DFT results

Compound & Symmetry & Case & Functional & Remark & Result & lab value \\
\hline
LaYAl2O6 & R32 & - & HSEsol & - & calculated band gap 6.17 eV & - \\
bcc Fe & Im-3m, cubic & Ni$_{\mathrm{Fe}}$, 12.5% Ni & DFT (PBE) & - & a-axis lattice constant 2.853 Å; mean distance between the dopant and its 8 nearest neighbours 2.471 Å; lattice volume change on a per-atom basis 2.341 % & - \\
LiNaAg$_{2}$O$_{2}$ & C2/c, monoclinic & Co$_{\mathrm{Li}}$, 1 in 4 & DFT (PBE) & doubtful: the moment doesn't fit the electron count, so bands are partly filled on this k-mesh & cell spin magnetic moment 2.969 μB; largest atomic spin magnetic moment 2.214 μB & - \\
K$_{2}$HN & R3m, rhombohedral & - & hybrid DFT (HSE06) & - & calculated band gap 1.47 eV & - \\
beta-MnO$_{2}$ & P4$_{2}$/mnm, tetragonal & (100) face, 6.7 Å film & PW91 & not the ground state & WF 6.75 eV & MnO2 (β, P42/mnm): work function = 5.38 eV (pyrolytic, high vacuum after heat treatment) \\
B20 CrSi & - & (001) face, 9.2 Å film & DFT (PBE) & doubtful & magnetic moment 0.31 μB/atom & - \\
MgCd$_{3}$O$_{4}$ & Pm-3m, cubic & - & DFT (PBEsol) & - & volume 12.4 A^3/atom & - \\
orthorhombic tridymite (SiO$_{2}$) & C222$_{1}$, orthorhombic & (110) face, 4.4 Å film & PBE+D3(BJ) & - & ionization potential (IP) 8.42 eV & SiO2 (amorphous): ionisation energy = 9.4 eV \\
TiVWN3 & Amm2 & (010) surface, 7.1 Å film & DFT (PBE) & - & calculated band gap 0.00 eV & - \\
rocksalt InP & - & - & PBE+D2 & doubtful & near-Fermi-level density of states (DOS, window half-width ≈ 0.4 eV) 0.497 states/eV per atom & - \\
Ge3Sc6Sb6As2Te19 & P31m & middle pair & DFT (LDA) & - & defect pairing energy (negative when pairing is favourable) 0.029 eV & - \\
hafnon (HfSiO$_{4}$) & - & (110) face, 11.7 Å film & DFT (PBEsol) & - & ionization potential (IP) 7.91 eV & - \\
AlIn$_{5}$WO$_{12}$ & P1, triclinic & - & DFT (PBEsol) & doubtful: it includes the strain energy of another functional's geometry & formation energy from the elements -1.94 eV per atom & - \\
epsilon-GaSe & - & - & DFT (r2SCAN) & - & calculated min. direct gap 1.228 eV & smallest direct gap = 2.13 eV (10 K, quoted from Cingolani 1988) \\
LaCu$_{2}$Si$_{2}$ & I4/mmm, tetragonal & (100) face, 8.2 Å film & DFT (PBE) & doubtful: it includes the strain energy of another functional's geometry & surface energy per unit area 1.42 J m⁻² & - \\
NaMnP & P4/nmm, tetragonal & (100) face, 9.4 Å film & DFT (PBE) & - & near-Fermi-level density of states (DOS, window half-width ≈ 0.2 eV) 0.534 states/eV per atom; spin polarisation near the Fermi level -31.53 %; largest atomic spin magnetic moment 2.846 μB & - \\
Fe2AsI & P4mm & Sn substituting for As, 25% Sn & DFT (LDA) & - & near-Fermi-level density of states (DOS, window half-width ≈ 0.4 eV) 0.740 states/eV per atom; spin polarisation near the Fermi level -9.17 %; cell spin magnetic moment 18.16 μB; largest atomic spin magnetic moment 2.198 μB & - \\
HfTiN & Cmmm & (010) surface, 3.8 Å film & DFT (PBEsol) & doubtful: it includes the strain energy of another functional's geometry & surface energy per unit area 2.87 J m⁻² & - \\
Cd2ZnSeTe2 & Imm2 & (010) surface, 4.4 Å film & DFT (PBEsol) & - & surface energy per unit area 0.27 J m⁻² & - \\
Ga$_{4}$P$_{2}$AsSb & R3m, rhombohedral & Se$_{\mathrm{As}}$, 1 in 4 & MACE-MPA-0 (machine-learned potential) & - & substitutional energy -0.05 eV & - \\
TiWAl3Sn & Fdd2 & - & DFT (PBEsol) & - & near-Fermi-level density of states (DOS, window half-width ≈ 0.4 eV) 0.619 states/eV per atom & - \\
La$_{4}$Hf$_{3}$O$_{12}$ & R-3, rhombohedral & - & MACE-MPA-0 (machine-learned potential) & - & elastic stiffness coefficient c$_{44}$ 74.60 GPa; maximum zone-centre vibrational frequency of the computational cell 717.7 cm⁻¹; ν (Hill average) 0.287; polycrystalline longitudinal sound velocity 5.466 km s⁻¹; transverse acoustic velocity v$_{T}$ in polycrystalline form 2.987 km s⁻¹; elastic Debye temperature θ$_{D}$ 413.7 K & - \\
Ti$_{2}$SnO$_{6}$ & C222, orthorhombic & - & DFT (PBEsol) & - & orientationally averaged electronic relative permittivity ε$_{r}$,∞ 3.177 & - \\
AlBN$_{2}$ & P3m1, trigonal & Si$_{\mathrm{B}}$, under -1% of biaxial strain in the (0001) plane, 1 in 9 & PET-MAD-S 1.6 (machine-learned potential) & - & substitutional energy -0.97 eV & - \\